Computed values

## Ca2PdTiO6 (space group #14)
r²SCAN results
cell volume per atom: 11.3 Å3/atom

## anti-Ruddlesden–Popper Ca4As2O
r2SCAN+rVV10 results
cell volume per atom: 22.4 Å3/atom

## La2NICl2 (space group Ima2)
r²SCAN results
cell volume per atom: 27.4 Å3/atom

## AgHgSI (space group Pna21)
r2SCAN+rVV10 results
cell volume per atom: 29.0 Å3/atom
experimental value: AgHgSI (Pmma): volume = 29.06 Å³/atom (diffraction)

## TlSnBrF2 (space group #38)
rev-vdW-DF2 results
cell volume per atom: 27.4 Å3/atom

## epsilon-Au3In
r²SCAN results
cell volume per atom: 18.4 Å3/atom
experimental value: volume = 17.98 Å³/atom (diffraction)

## BiTaBr2F6 (space group #5)
r2SCAN+rVV10 results
cell volume per atom: 18.5 Å3/atom

## K2AgAuTe2 (space group #10)
r2SCAN+rVV10 results
cell volume per atom: 33.2 Å3/atom